Ge$_2$SiN$_4$ (Cc, No. 9), +1.5% biaxial strain in the (001) plane, other dimensions held | PBE0@PBE | computed band-gap energy: 4.42 eV
Fe2 Ho1 Sn2 (I4/mmm, tetragonal) | PBEsol | computed band-gap energy: 0.00 eV
ilmenite-type zinc metasilicate, at 4.5 GPa | HSE06 | computed band-gap energy: 6.14 eV
hafnium titanium vanadium oxide (HfTi$_2$VO$_8$) (Pm, No. 6), +2.4% uniaxial strain along [100], other dimensions held | HSEsol (remark: doubtful: the k-points may have missed a band edge, or a crossing of bands) | computed band-gap energy: 2.80 eV
intermetallic Mo$_6$AlGa (Pm$\bar{3}$, No. 200) | SCAN | computed band-gap energy: 0.00 eV
YAH (yttrium monoaluminate), +4.5% biaxial strain in the (11-20) plane, other dimensions held | PBEsol | computed band-gap energy: 2.94 eV
monoclinic caustic soda (P2$_1$/m, No. 11), +1.5% uniaxial strain along [010] | GW (G0W0@PBE) | computed band-gap energy: 5.88 eV
TiS$_2$ (titanium(IV) sulfide), atomically thin sheet | HSE06 | computed band-gap energy: 0.55 eV
InGa2Al2P5 (Imm2) | LDA | computed band-gap energy: 1.34 eV
MoReS$_2$Se$_2$ (P$\bar{6}$m2, No. 187), -0.8% biaxial strain in the (0001) plane | PBE+D3(BJ) | computed band-gap energy: 0.00 eV
SnGePb$_4$ (P3m1, No. 156), at 1 GPa | r²SCAN | computed band-gap energy: 0.00 eV
Mo$_2$Se$_3$Te, atomically thin sheet | HSE06 | computed band-gap energy: 1.83 eV
HfSSe (P3m1, No. 156), -1% uniaxial strain along [11-20] | HSE06 (remark: doubtful: the step to a band edge, which was taken from another method's bands, may not hold here) | computed band-gap energy: 1.11 eV
intermetallic AuInSn$_3$ (Cc, No. 9), -1.5% uniaxial strain along [001], other dimensions held | r²SCAN | computed band-gap energy: 0.00 eV
M'-yttrium orthotantalate (P2/c, No. 13), -1% biaxial strain in the (010) plane | HSE06@PBE | computed band-gap energy: 5.97 eV; vs experimental value: YTaO4 (P2/c): optical gap 5.1 eV (at an unstated temperature, from absorption and luminescence, on a powder)
GeC (germanium carbide) (R$\bar{3}$m, No. 166), at 6 GPa | GFN1-xTB (tight binding) (remark: doubtful: it relaxed to a cell whose proportions differ from the given one's by over 8%) | computed band-gap energy: 0.99 eV